According to HSEsol, pentasilver orthoperiodate [R-3c] has a theoretical minimum direct energy gap of 1.20 eV. When Ag5IO6 (R-3c) is measured, the band gap is 1.4 eV (optical).